1. ZrTiMo2S8 (space group No. 8): r2SCAN+D3(BJ) density of states within about 0.4 eV of the Fermi level 0.543 states/eV per atom, highest zone-centre vibration of the computed cell 395.5 cm⁻¹, energy of mixing from TiMoS4 and ZrMoS4 in the Pm structure 6.241 meV/atom
2. Hg3ZnSTe3 (space group No. 38): PBEsol+U volume 30.3 Å³/atom
3. ordered Al0.5Ga0.5N (space group No. 156), (1,1) superlattice: AFQMC cohesive energy 5.221 eV/atom
4. ordered Cd0.2Zn0.8Se (space group No. 119): hybrid DFT (HSE06) (remark: without LO-TO splitting) highest zone-center phonon frequency 237 cm-1
5. Sr3Sc2O5Se (space group No. 123), in the unit cell of Sr3Sc2O5Te: B3PW91 calculated smallest direct gap 4.319 eV
6. Ba2AgAuO4 (space group No. 12), in the unit cell of Sr2AgAuO4: DFT-PBEsol mean distance to the nearest neighbour 2.131 Å, mean distance from the Ba site to its 6 nearest neighbours 2.561 Å
7. Na2Be2AsP (space group No. 74): DFT (r2SCAN) calculated band gap 1.82 eV
8. Rh2PdZn3 (space group No. 123), at 4 GPa: DFT (r2SCAN) density of states within about 0.2 eV of the Fermi level 0.355 states/eV per atom
9. ScBrI2 (space group No. 12): DFT (LDA) volume 32.7 Å³/atom
10. Pt3Al (space group Pm-3m), -1.6% biaxial strain in the (110) plane: DFT (LDA) calculated band gap 0.00 eV
11. GaGeTe (space group No. 12), +2.25% [100] uniaxial strain: r2SCAN+rVV10 energy relative to the unstrained cell 3.829 meV/atom, uniaxial stress, positive in tension 1.961 GPa
12. ordered Rb2Se0.5Te0.5 (space group No. 166), under biaxial strain of -3.6% in the (11-20) plane: r2SCAN+D4 energy relative to the unstrained cell 8.786 meV/atom, mean in-plane stress, positive in tension -0.853 GPa
13. Ni2AgZn (space group No. 225), at 16 GPa: CHGNet 0.3.0 (machine-learned potential) lowest optical phonon at the zone centre (negative if imaginary) 143.7 cm⁻¹
14. SrZnO2 (space group No. 152): DFT-PBEsol hole mass (harmonic mean over directions) 2.769 m_e, shear modulus (Hill average) 30.51 GPa, Young's modulus (Hill average) 83.13 GPa, elastic constant C11 148.5 GPa, elastic constant C12 94.51 GPa
15. H-phase Ti2AlN: MS-B86bl density of states within about 0.2 eV of the Fermi level 0.445 states/eV per atom
16. GeS2 (space group No. 43): PBEsol+D3(BJ) calculated band gap 2.23 eV; vs measured: GeS2 (phase not stated): band gap = 3.4 eV
17. SrPdAl3 (space group No. 107): PET-OMat-S (machine-learned potential) formation energy -0.54 eV/atom
18. Sc5AuS8 (space group No. 216): PET-OMAD-S+D3(BJ) (machine-learned potential) formation energy -1.80 eV/atom
19. Mg3Cu2Ag3 (space group No. 189): TPSS (remark: doubtful: it includes the strain energy of another functional's geometry) formation energy -0.07 eV/atom
20. Zn2Cd3SSe4 (space group Imm2), +1.5% biaxial strain in the (001) plane, other dimensions held: PET-OMAD-S+D3(BJ) (machine-learned potential) (remark: without LO-TO splitting) highest zone-center phonon frequency 285 cm-1
21. Mg5PdSn (space group No. 123): DFT (LDA) density of states within about 0.2 eV of the Fermi level 0.279 states/eV per atom
22. Sc2CS (space group No. 160), under biaxial strain of -1% in the (0001) plane: r2SCANh calculated smallest direct gap 1.372 eV
23. SrCaAuGa (space group No. 160), in the unit cell of SrCaRhGa: MS-B86bl density of states within about 0.2 eV of the Fermi level 0.811 states/eV per atom, mean Fermi velocity 3.955 10⁵ m/s
24. B20 NiSi: DFT (r2SCAN) volume 11.1 Å³/atom; vs measured: NiSi (Pnma): volume = 12.10 Å³/atom (diffraction)